With GGA-PBEsol, we obtain for the (010) surface of lautite (CuAsS) (5.6 Å film) an electron affinity of 4.1 eV. Experimentally, bulk SiO2 (P42/mnm) has an optical gap of 8.75 eV (single crystal, 290 K, optical absorption threshold). Calculations on the (110) surface of stishovite (SiO2) [#136] (12.0 Å film) with GGA-PBE yield a calculated band gap of 3.9 eV. When PbTe (Fm-3m) is measured, the ionisation energy is 5 eV (sum of gap and electron affinity). With GGA-PBE, we obtain for the (001) surface of altaite (PbTe) (9.8 Å film) an ionization energy of 4.6 eV. With GGA-PBEsol, we obtain for the (11-20) surface of ordered Mg0.25Cd0.25Zn0.5S [#156] (9.8 Å film) an ionization energy of 6.0 eV. With GGA-PBE, we obtain for a neutral vacancy on the gallium sublattice (V_Ga) in ordered Al1.5Ga0.5O3 [#148] (40-atom cell) a mean outward shift of the defect site's first shell of neighbours of 0.122 Å and a largest shift of a host atom of 0.131 Å. With GGA-PBE, we obtain for the (110) surface of ordered RbCl0.5Br0.5 [#123] (11.6 Å film) a calculated band gap of 3.9 eV. Calculations on HfWO4 [#65] with CHGNet 0.3.0 (machine-learned potential) (remark: without LO-TO splitting) yield a top optical phonon of 632 cm-1. Calculations on the (100) surface of VNbS4 [#65] (4.1 Å film) with GGA-PBEsol yield a density of states within about 0.2 eV of the Fermi level of 0.876 states/eV per atom. With rev-vdW-DF2, we obtain for an atomically thin sheet of GeSb2Se4 [#160] (1 layer) a mean distance to the nearest neighbour of 2.784 Å, a height between the outermost atoms of 10.54 Å and a lattice constant a of 3.988 Å. Calculations on an atomically thin sheet of ordered In0.5Ga0.5Se [#186] (3 layers) with r2SCAN+rVV10 (remark: doubtful) yield an ionization energy of 5.3 eV. With PBE+D3(BJ), we obtain for ordered In0.5Ga0.5S [#186] a lowest optical phonon at the zone centre (negative if imaginary) of 21.72 cm⁻¹. With GGA-PBEsol, we obtain for the (010) surface of ordered WGe0.5Si1.5 [#38] (6.9 Å film) a mean distance to the nearest neighbour of 2.532 Å, a distance between the film's outermost nuclei of 5.068 Å and a shortest distance between two atoms of 2.465 Å. With GGA-PBE, we obtain for the (110) surface of CsCl-type IrAl (19.0 Å film) (remark: doubtful: it includes the strain energy of another functional's geometry) a surface energy of 1.9 J/m2. Calculations on a neutral Al vacancy (site 1 of 2) in Al2AsSb [C222] (24-atom cell) with GGA-PBEsol yield a mean outward shift of the defect site's first shell of neighbours of -0.252 Å and a largest shift of a host atom of 0.550 Å. Calculations on a neutral vacancy on the antimony sublattice (V_Sb) in ScGe2SbTe5 [#156] (36-atom cell, from the pure elements) with rev-vdW-DF2 (remark: doubtful) yield a defect formation energy of 1.2 eV. Calculations on the (10-10) surface of Li5In4 [#164] (8.2 Å film) with r²SCAN (remark: doubtful: the cells may differ in a second way, such as a distortion that only some of them made, so their differences needn't come from the stated change) yield a work function of 3.0 eV.